Simulation summary

1. orthorhombic Sr6SiGeO2 [Imm2, no. 44], under 0.5 GPa: PET-OMAD-S (machine-learned potential) (remark: without LO-TO splitting) highest optical phonon frequency at Γ 359 1/cm
2. Al5P4Sb [I-4], -1.5% biaxial strain in the (001) plane: DFT-PBEsol (remark: without LO-TO splitting) highest optical phonon frequency at Γ 434 1/cm
3. monoclinic CdMgZnSSe2 [Cc, no. 9], -1.5% uniaxial deformation along [010]: DFT-PBEsol (remark: without LO-TO splitting) highest optical phonon frequency at Γ 342 1/cm
4. Pb3Ge2Se2Te3 [Imm2]: PET-MAD-S 1.6 (machine-learned potential) (remark: without LO-TO splitting) highest optical phonon frequency at Γ 160 1/cm
5. tetragonal Y2CuSn [P4/mmm, no. 123], keeping the Y2AgSn lattice: DFT-PBEsol (remark: without LO-TO splitting) highest optical phonon frequency at Γ 186 1/cm
6. wurtzite BP, +1.6% uniaxial deformation along [11-20]: GFN1-xTB (tight binding) (remark: without LO-TO splitting) highest optical phonon frequency at Γ 783 1/cm [lab value: unstrained BP (zinc blende, F-43m): highest zone-centre phonon = 794 cm⁻¹ (300 K, Raman scattering)]
7. tetragonal FeCu2Zn4 [I4/mmm, no. 139]: PET-OMat-S (machine-learned potential) (remark: without LO-TO splitting) highest optical phonon frequency at Γ 266 1/cm
8. YCu2P2 [P-3m1]: PET-MAD-S 1.6 (machine-learned potential) (remark: without LO-TO splitting) highest optical phonon frequency at Γ 343 1/cm
9. TaNO [C2/m]: DFT-r2SCAN (remark: without LO-TO splitting) highest optical phonon frequency at Γ 966 1/cm [lab value: TaNO (P21/c): highest zone-centre phonon = 835 cm⁻¹ (powder, Raman at ambient conditions)]
10. tetragonal ScRu2P2 [I4/mmm, no. 139]: optB88-vdW (remark: without LO-TO splitting) highest optical phonon frequency at Γ 490 1/cm
11. triclinic GaPO2Se2 [P1, no. 1]: DFT-r2SCAN (remark: without LO-TO splitting) highest optical phonon frequency at Γ 1019 1/cm
12. tetragonal BaAg2Sn2 [I4/mmm, no. 139]: HISS (remark: without LO-TO splitting) highest optical phonon frequency at Γ 163 1/cm
13. Sb4AlNAs4 [I-4], +1% uniaxial strain along [110], other dimensions held: PET-OMAD-S (machine-learned potential) (remark: without LO-TO splitting) highest optical phonon frequency at Γ 375 1/cm
14. cubic HfNiZn2 [F-43m, no. 216], keeping the HfPdZn2 lattice: DFT-PBEsol (remark: doubtful: differences from other cells or methods may come from unequal k-meshes, smearings or other settings; without LO-TO splitting) highest optical phonon frequency at Γ 178 1/cm
15. tetragonal Ti2NbAl5 [I4/mmm, no. 139]: DFT-r2SCAN (remark: without LO-TO splitting) highest optical phonon frequency at Γ 344 1/cm
16. orthorhombic V5Ge [Cmmm, no. 65], under 15 GPa: MACE-MPA-0 (machine-learned potential) (remark: without LO-TO splitting) highest optical phonon frequency at Γ 304 1/cm